First-principles data

r2SCAN+D3(BJ) run on Ge2CO2 in I-4m2 finished: theoretical bandgap energy = 1.98 eV
DFT (r2SCAN) run on As3 Ga7 P4 in Cm finished: theoretical smallest direct gap = 1.794 eV
DFT (LDA) run on hexagonal InN (remark: without LO-TO splitting) finished: ω_max(Γ) = 579 cm⁻¹; vs expt.: InN (F-43m): highest zone-centre phonon 457 cm⁻¹ (film, Raman scattering)
PBE+D3(BJ) run on Br3 I1 Mg2 in P3m1, under uniaxial strain of -1.5% in the [11-20] direction finished: average transverse strain = 0.361 %